Computed values

calcite-type magnesium carbonate / r²SCAN / lattice parameter along the a axis 4.634 Å / unit-cell parameter c 14.89 Å / density 3.033 g/cm³ / average distance from each atom to its closest neighbor 1.450 Å / shortest C–neighbor distance in the first coordination shell 1.289 Å / largest C–ligand distance in the first coordination shell 1.289 Å [lab value: a = 4.633, c = 15.016 Å (magnesite), density = 2.96 g/cm³ (magnesite, specific gravity)]
Ca2VO3 (Immm), -0.8% uniaxial strain along [010] / HLE16 / largest atomic spin magnetic moment 2.874 Bohr magnetons
AuI7PbSn (P1, No. 1) / DFT-LDA (remark: doubtful) / harmonic mean of the directional hole effective masses 0.762 m₀
AlPt (C2/m, No. 12) / r²SCAN / ρ(300 K) 10.9 μΩ cm [lab value: AlPt (cubic chiral B20 (FeSi type), P213): resistivity = 51 μΩ cm (single crystal, 300 K, electrical transport)]
N2SrTi (R-3m, No. 166) / GGA-PBEsol / electronic DOS in a window of about ±0.2 eV centered on the Fermi energy 0.059 states/eV per atom / modulus of rigidity (Hill average) 120.0 GPa / E_VRH 292.4 GPa / stiffness matrix element C11 310.8 GPa / stiffness matrix element C12 95.91 GPa / stiffness matrix element C13 85.62 GPa
SnZrI6 (R-3) / GGA-PBEsol (remark: without LO-TO splitting) / top zone-centre optical mode 161 cm^-1
CdHfScZn (P4mm, No. 99) / WC / electronic DOS in a window of about ±0.2 eV centered on the Fermi energy 0.844 states/eV per atom / Fermi velocity averaged over the Fermi surface 2.404 10⁵ m/s
BaRh2AsP (I4mm) / DFT-LDA / formation energy -0.93 eV atom⁻¹
AlAs2Ga4P3 (R3m, No. 160), +3% biaxial strain in the (10-10) plane / r²SCAN / average volume per atom 22.2 A^3/atom
CuMgTiZn (F-43m, No. 216), at 15 GPa / DFT-LDA / average volume per atom 12.9 A^3/atom
As6C6Mn2Ru (P-31m, No. 162) / HSE (remark: without LO-TO splitting) / top zone-centre optical mode 1164 cm^-1
Cl6Fr2ScTl (Fm-3m, No. 225) / HSE / formation energy -2.04 eV atom⁻¹
wurtzite beryllium oxide, -0.75% uniaxial strain along [0001] / WC / average volume per atom 6.9 A^3/atom [lab value: unstrained BeO (P63mc): volume = 6.90 Å³/atom (diffraction)]
AsB2In2N2Sb (Cm, No. 8) / MS0 / electronic DOS in a window of about ±0.2 eV centered on the Fermi energy 0.087 states/eV per atom
Cd2SSe4Zn3 (Cm, No. 8) / HSE / average volume per atom 24.6 A^3/atom
In3Al2NAs4 (Imm2) / HSE (remark: doubtful: it includes the strain energy of another functional's geometry) / formation energy -0.42 eV atom⁻¹